Crystal; Space group; System; experiment; Theory; Volume [Å³ per atom]
h-BN; -; -; volume 9.04 Å³/atom (diffraction); LDA; 8.7
paraelectric LiNbO3; -; -3% equibiaxial strain in (11-20); unstrained LiNbO3 (R-3c): volume 10.29 Å³/atom (diffraction); PET-OMAD-S (machine-learned potential); 10.1
Hg4GeS6; No. 9; +1.5% equibiaxial strain in (001); -; GGA-PBE; 25.8
SnC; P63mc; -; -; GGA-PBE; 16.7
Co2PtPd intermetallic; No. 65; under uniaxial strain of +1% in the [001] direction; -; EAM (force field); 13.0
ordered In0.8Al0.2P; No. 8; -; -; PET-MAD-S 1.6 (machine-learned potential); 24.6
Cd3SSeTe; No. 44; -; -; r²SCAN; 29.7
Zn2HfSnO6; R3; +1.2% biaxial strain in the (11-20) plane; -; SevenNet-0 (machine-learned potential); 12.0
BeLa2As2Te; P-6m2; -; -; SevenNet-l3i5 (machine-learned potential); 33.7
niobium antimonide (Nb3Sb); No. 223; under uniaxial strain of +1% in the [110] direction; unstrained Nb3Sb (Pm-3n): volume 18.24 Å³/atom (diffraction); PET-MAD-S 1.6 (machine-learned potential); 18.6
GeCSi6; No. 146; -3% equibiaxial strain in (0001); -; r²SCAN; 15.5
MnCo intermetallic; No. 187; under uniaxial strain of -3% in the [0001] direction; -; LDA; 9.6